orthorhombic AgGaHg₂S₄ (Pmn2₁) by GGA-PBEsol → hole effective mass mh* harmonically averaged over directions 0.166 m_0
GeSi2N4 (Pm), -1% uniaxial strain along [001] by HSE06@PBE → theoretical E_gap 5.0 eV
CdZnSnGeO6 (R3) by SevenNet-l3i5 (machine-learned potential) → elastic constant C44 20.62 GPa, ν_VRH 0.372, longitudinal sound velocity vl (polycrystalline) 5.512 km s⁻¹, vt (polycrystal) 2.489 km s⁻¹, Debye characteristic temperature from elastic data 365.9 K
tetragonal Al₄CuIr (P4/mmm) by GGA-PBEsol → calculated density 6.066 g/cm^3, mean NN distance 2.535 Å, lattice parameter a 4.292 Å, unit-cell edge length c 5.403 Å, average distance from the Ir site to its 10 nearest neighbors 2.570 Å
Ir2Pt2GeSi3 (Pm), +2% uniaxial strain along [100] by r2SCAN meta-GGA → density of electronic states g(E) within roughly 0.2 eV on either side of the Fermi level 0.148 states/eV per atom, E_strained − E_unstrained 6.026 meV/atom, uniaxial normal stress (compression negative) 6.284 GPa
PdRuCo8 (P2/m) by rev-vdW-DF2 → theoretical E_gap 0.0 eV
cubic Ba₂LiO₆Os (Fm-3m), (111) biaxial strain, ε = +1.5% by PW91 (remark: doubtful: the smearing may have much effect on the result) → total magnetic moment per atom 0.0 μB per atom
Sc4C3 (R-3m) by PET-OMat-S (machine-learned potential) → elastic constant C44 53.81 GPa, ν_VRH 0.346, longitudinal sound velocity vl (polycrystalline) 7.344 km s⁻¹, vt (polycrystal) 3.565 km s⁻¹, Debye characteristic temperature from elastic data 472.3 K
tetragonal HfO₆Pb₂Ta (P4/mmm), (001) biaxial strain, ε = -1% by PET-OMAD-S (machine-learned potential) → average volume per atom 13 Å³/atom
monoclinic Cd₂Mg₅O₇ (C2/m) by PET-OMat-S (machine-learned potential) → average volume per atom 11 Å³/atom
tetragonal S₂Si (I-42d), (001) biaxial strain, ε = +0.8% by GW (G₀W₀@PBE) → theoretical E_gap 4.7 eV
cubic Hg₂O (Pn-3m) by r2SCAN meta-GGA → average volume per atom 23 Å³/atom
hexagonal Cu₆GeZn (P-6m2) by GGA-PBE → density of electronic states g(E) within roughly 0.2 eV on either side of the Fermi level 0.304 states/eV per atom
trigonal Cu₂MgS₄Si (P-3m1) by GGA-PBE → formation energy per atom -0.4 eV per atom
tetragonal C₂Pd₃Ru₃Sc₂ (P-4m2) by PET-OMat-S (machine-learned potential) → formation energy per atom -0.3 eV per atom
GaSb-I by GGA-PBEsol → G_VRH 30.84 GPa, VRH Young's modulus 76.83 GPa, elastic constant C11 79.51 GPa, elastic constant C12 35.72 GPa, elastic constant C44 38.81 GPa, ν_VRH 0.245 [measured: shear modulus = 34 GPa (polycrystal, 298 K), Young's modulus = 76 GPa (cubic, 298 K), C11 = 88.5 GPa (single crystal, 298 K, adiabatic), C12 = 40.2 GPa (zincblende, 300 K), C44 = 43.16 GPa (298 K, ultrasonic wave velocities), Poisson's ratio = 0.3 (sphalerite)]